When BaH4O2Br2 [C2/c] is calculated with r2SCAN+D3(BJ)-ATM, the volume is 15.8 Å³ per atom.

We ran r2SCAN on Zr$_{3}$TiTa$_{6}$Si$_{8}$ [P1, No. 1] and found that its volume is 16.3 Å³ per atom.

We ran PET-OMat-S (machine-learned potential) on Ag$_{4}$In [R-3m, No. 166] and found that its volume is 19.2 Å³ per atom.

When AgCuSb [P4/nmm] is calculated with vdW-DF3-opt2, the volume is 18.8 Å³ per atom.

When FeCu$_{4}$SeS$_{3}$ [Cm, No. 8] is calculated with MACE-MPA-0 (machine-learned potential), the volume is 17.5 Å³ per atom.

We ran PBEsol on MnCu$_{2}$Ga [Fm-3m, No. 225] and found that its volume is 12.5 Å³ per atom.

We ran PET-OMAD-S (machine-learned potential) on YCu$_{4}$ [I4/mmm, No. 139] and found that its volume is 14.9 Å³ per atom.

When Zn$_{3}$Cd$_{3}$S$_{4}$Se$_{2}$ [P1, No. 1] is calculated with Stillinger-Weber (force field), the volume is 23.2 Å³ per atom.

When CaNiSi2 [Cmcm] is calculated with HSE06, the volume is 17.3 Å³ per atom.

Measurements on Pd2B (Pnnm) find a volume of 12.47 Å³/atom (diffraction). When Pd$_{2}$B [Pnnm, No. 58] is calculated with MACE-MPA-0 (machine-learned potential), the volume is 13.1 Å³ per atom.

When BiTe$_{2}$Cl$_{4}$ [P-1, No. 2] is calculated with r2SCAN+D3(BJ), the volume is 32.4 Å³ per atom.

When HfPdCu [P4/mmm, No. 123] is calculated with r2SCAN, the volume is 15.9 Å³ per atom.

We ran r2SCAN on HfTiGaSi2 [Cm] and found that its volume is 15.9 Å³ per atom.

We ran PBEsol on Cs2VF2Br4 [I4/mmm] and found that its volume is 31.9 Å³ per atom.

When Mo3PdSe8 [R-3] is calculated with r2SCAN, the volume is 20.2 Å³ per atom.

When MoPd6Zn [P4/mmm] is calculated with PET-OMat-S (machine-learned potential), the volume is 15.0 Å³ per atom.

When MgNiO$_{3}$ [R-3, No. 148] is calculated with PBEsol, the volume is 9.3 Å³ per atom.

We ran EAM (force field) on TiCuAl$_{3}$ [P3m1, No. 156] and found that its volume is 17.6 Å³ per atom.

Experimentally, CTa2 (P-3m1) has a volume of 13.77 Å³/atom (293 K, diffraction). When α-CTa2 [P-3m1] is calculated with PBEsol, the volume is 13.6 Å³ per atom.

We ran MACE-MPA-0 (machine-learned potential) on MgCdHf$_{2}$Ti$_{2}$O$_{10}$ [Cm, No. 8] and found that its volume is 13.2 Å³ per atom.

We ran r2SCAN on BaCaAu$_{2}$In$_{2}$ [C2/m, No. 12] and found that its volume is 27.6 Å³ per atom.

When Cs2CdGeS2O2 [C2] is calculated with r2SCAN, the volume is 26.0 Å³ per atom.

When YSc2InC [P4/mmm] is calculated with HSE06, the volume is 20.4 Å³ per atom.

We ran PET-OMAD-S (machine-learned potential) on SrMgAu$_{2}$Zn$_{2}$ [P-3m1, No. 164] and found that its volume is 20.5 Å³ per atom.

We ran PET-OMat-S (machine-learned potential) on NiAgCu2In2 [P3m1] and found that its volume is 15.8 Å³ per atom.

When Rb2SrCr2O8 [R-3m] is calculated with HSE06, the volume is 16.3 Å³ per atom.

When Hf4AgPd3Cu4 [I4mm] is calculated with MACE-MPA-0 (machine-learned potential), the volume is 16.5 Å³ per atom.

When Sc4Te3Se [Pm-3m] is calculated with PET-OMat-S (machine-learned potential), the volume is 24.5 Å³ per atom.

When BaMgCuAs$_{2}$ [I-4m2, No. 119] is calculated with MACE-MPA-0 (machine-learned potential), the volume is 23.9 Å³ per atom.

We ran PBEsol on ScMnRuSi$_{2}$ [I-4m2, No. 119] and found that its volume is 14.9 Å³ per atom.

In the lab, BaAgBi (P63/mmc) shows a volume of 32.17 Å³/atom (293 K, diffraction). We ran PBEsol on BaAgBi [P-6m2] and found that its volume is 32.5 Å³ per atom.

When ZrSc$_{3}$Co$_{8}$Al$_{4}$ [Pm-3m, No. 221] is calculated with MACE-MPA-0 (machine-learned potential), the volume is 13.6 Å³ per atom.